Within r2SCAN-L, cubic RbKCu2H4 (F-43m, cubic) is found to have a V/N of 14 Å^3/atom.

MgLaNi2Bi2 (P-3m1) was studied in PBEsol, where its density of states N(E) averaged over approximately EF ± 0.2 eV equals 0.568 states/eV per atom.

tetragonal Zr8Ru3Zn (P4/mmm, tetragonal) was studied in PBEsol, where its bulk elastic modulus equals 137 GPa.

Within PET-OMat-S (machine-learned potential), monoclinic RuRe3 (P2_1/m, monoclinic) is found to have a formation enthalpy of 0.1 eV/atom.

Within PBEsol+DMFT, Ru3Ag2Mn7 (P3m1) is found to have a maximum long-time d-shell magnetic moment in the paramagnetic phase of 2.137 μ_B and a largest instantaneous d-shell magnetic moment of 2.853 μ_B.

Within r2SCAN, tetragonal HfRu4Zn2Ge (P4/mmm, tetragonal) is found to have an elastic constant C33 of 316.8 GPa, an elastic constant C44 of 118.6 GPa, an isotropic Poisson ratio (VRH) of 0.303, a polycrystalline P-wave velocity of 5.478 km s⁻¹, a transverse elastic wave velocity in the polycrystal of 2.913 km s⁻¹ and a θD^el of 399.9 K.

Within TPSSh, monoclinic BeAs2 (C2/c, monoclinic) (-0.8% biaxial strain parallel to (001)) is found to have a calculated direct gap Eg,dir of 1.013 eV.

trigonal RbIrSbO6 (P312, trigonal) was studied in r2SCAN, where its D_calc equals 5.399 g/cc, its average nearest-neighbor distance ⟨dNN⟩ equals 2.057 Å, its cell length a equals 5.268 Å, its unit cell dimension c equals 6.341 Å and its avg. NN distance at the Sb site (6 neighbors) equals 2.005 Å.

Within r2SCAN, monoclinic Ag2Cd2InGa (Pm, monoclinic) (+2.4% biaxial strain parallel to (001)) is found to have a V/N of 21 Å^3/atom.

Within PET-OMat-S (machine-learned potential), orthorhombic V2Co3Cu (Amm2, orthorhombic) is found to have a bulk elastic modulus of 194 GPa.

tetragonal NpPd2Si2 (I4/mmm, tetragonal) (+3.6% biaxial strain parallel to (110)) was studied in PBEsol (remark: not the ground state), where its cell length a equals 4.020 Å, its unit cell dimension c equals 10.62 Å, its D_calc equals 9.821 g/cc, its average nearest-neighbor distance ⟨dNN⟩ equals 2.545 Å, its shortest bond length from Si to its first coordination sphere equals 2.384 Å and its largest Si–ligand distance in the first coordination shell equals 2.486 Å.

PbZn2O3 (Immm) (at 2.5 GPa) was studied in TASK, where its calculated direct gap Eg,dir equals 2.942 eV.

Within r2SCAN, CoNi2AuIn2 (P-4m2) (remark: not the ground state) is found to have a magnetic moment of 0.3 μB per atom.

Rh2Ga2Sn (P-3m1) was studied in HSE06, where its V/N equals 17 Å^3/atom.

orthorhombic SrMn3O4 (Cmmm, orthorhombic) was studied in HSE06, where its calculated energy band gap equals 0.0 eV.

triclinic InC4S2F2 (P-1, triclinic) was studied in SevenNet-l3i5 (machine-learned potential) (remark: doubtful: it includes the strain energy of another functional's geometry), where its formation enthalpy equals -0.3 eV/atom.

Within rev-vdW-DF2, orthorhombic ZrRu3N4 (Cmmm, orthorhombic) is found to have a calculated energy band gap of 0.0 eV.

Within r2SCAN, monoclinic MgBi2O4 (C2/m, monoclinic) (P = 6 GPa) is found to have a calculated energy band gap of 2.1 eV.

cubic TaNiCo4 (F-43m, cubic) (keeping the TaIrCo4 lattice) was studied in HSE06 (remark: doubtful: the cells may be in different spin or electronic states, so their differences needn't come from the stated change), where its magnetic moment equals 1.2 μB per atom.

Within MACE-MPA-0 (machine-learned potential), rhombohedral DyPdCu3Au (R3m, rhombohedral) is found to have a GH of 37.55 GPa, a Hill Young's modulus EH of 100.8 GPa, an elastic constant C11 of 154.0 GPa, an elastic constant C12 of 85.33 GPa, an elastic constant C13 of 80.92 GPa and an elastic constant C33 of 153.2 GPa.

Within TM, GeSnO3 (Pm-3m) is found to have a formation enthalpy of -1.2 eV/atom.

Within r2SCAN-L, SrSe2 (C2/c) is found to have a formation enthalpy of -1.5 eV/atom.

TiGeO4 (Cmmm) was studied in PBEsol, where its V/N equals 10 Å^3/atom.

tetragonal Hf8Pt (I4/mmm, tetragonal) was studied in SCAN+rVV10 (remark: doubtful: it includes the strain energy of another functional's geometry), where its formation enthalpy equals -0.2 eV/atom.

Within PBEsol, tetragonal MoCuAl2 (P4/mmm, tetragonal) (-1.2% biaxial strain parallel to (100)) is found to have a calculated energy band gap of 0.0 eV.

tetragonal FePt2Ni (P4/mmm, tetragonal) (uniaxial strain ∥ [100]: +1%) was studied in PBEsol (remark: doubtful), where its Fermi velocity averaged over the Fermi surface equals 3.109 10⁵ m/s.

orthorhombic Ge2SSe (Pmn2_1, orthorhombic) was studied in LDA (remark: doubtful: it relaxed to a cell whose proportions differ from the given one's by over 8%), where its average electron effective mass equals 0.20 m_e.

Hf3Si2 (P4/mbm) was studied in MS-B86bl, where its formation enthalpy equals -0.8 eV/atom.

C18H10Cl2O2S2 (P-1) (-1.2% uniaxial strain along [100]) was studied in HISS, where its calculated direct gap Eg,dir equals 2.250 eV. In experiments on unstrained C18H10Cl2O2S2 (P-1), the optical gap is 2.08 eV (295 K, optical spectroscopy).

rhombohedral VWS3Se (R3m, rhombohedral) was studied in r2SCAN+D3(BJ), where its density of states N(E) averaged over approximately EF ± 0.2 eV equals 0.129 states/eV per atom, its spin polarisation near the Fermi level equals -66.75 % and its maximum local spin moment equals 1.000 μ_B.

Within LDA, hexagonal BaPt3Cu2 (P6/mmm, hexagonal) is found to have a formation enthalpy of -0.5 eV/atom.

tetragonal NbW4Mo5 (P4/mmm, tetragonal) was studied in HSE12 (remark: doubtful: the k-mesh, or the interpolation on it, may be too coarse), where its density of states N(E) averaged over approximately EF ± 0.2 eV equals 0.398 states/eV per atom.